With PBEsol, we obtain for K₂WCl₄I₂ (I4/mmm) an electronic density of states near the Fermi level (within about 0.2 eV) of 1.081 states/eV per atom.
Calculations on C2H6Cd (P21/c) (at 6 GPa) with LDA yield an atomic volume of 7.3 Å^3/atom. In experiments on C2H6Cd (P21/c) at ambient pressure, the volume is 11.16 Å³/atom (150 K, diffraction).